| crystal | space group | case | functional | computed min. direct gap [eV] | experiment |
|---|---|---|---|---|---|
| LiBiGe2O6 | P4/mmm | at 9 GPa | HSE06+D3(BJ) | 4.093 | - |
| Li8PbO6 | R-3 | - | LAK | 3.065 | - |
| Mg3ZnO4 | P4/mmm | - | HSE06 | 5.312 | - |
| TiO$_2$ | C222$_1$, no. 20 | - | HSEsol | 4.822 | TiO2 (anatase, I41/amd): smallest direct gap = 3.98 eV (experiment quoted from earlier work) |
| MoSTe | R3m, no. 160 | +1.5% biaxial strain in the (0001) plane | GW (G₀W₀@PBE) | 1.627 | - |
| GeSb$_2$STe$_3$ | - | 2D sheet, +1.6% uniaxial strain along a shortest lattice vector | rVV10 | 0.440 | - |
| YSc2Al3N6 | Cm | - | PBE | 1.344 | - |
| ZnMg$_2$O$_3$ | P-6m2, no. 187 | -1.2% uniaxial strain along [1-100] | HSE06@PBE | 4.012 | - |
| HfSnO4 | P-4m2 | on the lattice of HfTiO4 | PBEsol | 2.494 | - |
| HfZrSr$_2$O$_6$ | Pmm2, no. 25 | - | WC | 3.742 | - |
| YScGaN3 | P3m1 | +2% uniaxial strain along [11-20], other dimensions held | revPBE | 1.838 | - |
| Hf2ZrO6 | P-3m1 | - | HSE06@PBE | 5.570 | - |
| Nb$_2$O$_5$ | P2/m, no. 10 | - | r2SCAN+rVV10 | 2.980 | Nb2O5 (orthorhombic, Pbam): band gap = 3.5 eV |
| AlB2N2P | Cm | -1.5% uniaxial strain along [001] | PBEsol | 1.698 | - |
| SnGeSe$_2$ | Pmc2$_1$, no. 26 | -4.5% uniaxial strain along [100], other dimensions held | rVV10 | 0.772 | - |
| tetragonal SrC$_2$ | I4/mmm, no. 139 | - | B3PW91 | 4.165 | - |
| Ta$_2$O$_5$ | Cmmm, no. 65 | - | HSE06@PBE | 4.597 | Ta2O5 (Amm2): band gap = 4.0 eV (powder, diffuse reflectance) |
| B4 MgO | - | +1.5% shear strain between [11-20] and [1-100] | HSE06@PBE | 5.069 | unstrained MgO (Fm-3m): band gap = 7.7 eV (direct, optical) |
| Ca2SiCO6 | R32 | - | HSE06 | 5.809 | - |
| rock-salt GaN | Fm-3m | +1.6% uniaxial strain along [111] | RPBE | 2.225 | unstrained GaN (wurtzite, P63mc): band gap = 3.42 eV |
| NbTaScLuO$_8$ | P2, no. 3 | +3% biaxial strain in the (010) plane | PBE | 3.309 | - |
| SnSi$_7$ | Cm, no. 8 | - | rSCAN | 0.556 | - |
| Ti$_3$ZrO$_8$ | P-4m2, no. 115 | +1.5% uniaxial strain along [110], other dimensions held | PBE+U | 2.714 | - |
| AsF5 | I4/m | +0.5% biaxial strain in the (001) plane | GW (G₀W₀@PBE) | 7.888 | - |
| LuNbO4 | P-4m2 | at 4 GPa | PW91 | 2.006 | - |
| GeS | - | sheet, +2.4% uniaxial strain in its plane, at right angles to a shortest lattice vector, other dimensions held | PBEsol | 1.557 | - |
| SrYGaO4 | I4mm | - | r2SCAN | 4.769 | - |
| hexagonal La$_2$O$_3$ | - | +2% uniaxial strain along [1-100] | PBE | 3.973 | La2O3 (C-form, Ia-3): optical gap = 5.6 eV (film, onset of strong absorption, UV absorption edge) |
| Ge$_2$SiN$_4$ | P2$_1$/m, no. 11 | +3% biaxial strain in the (001) plane | PBE+D3(BJ) | 2.879 | - |
| BiAgCs$_2$Cl$_6$ double perovskite | Fm-3m, no. 225 | - | PBE | 2.777 | - |
| InSe | - | 2D sheet | PBE | 1.522 | - |
| PbCl$_2$ | Fm-3m, no. 225 | - | RPBE | 3.708 | PbCl2 (orthorhombic, Pnma): band gap = 4.88 eV (298 K) |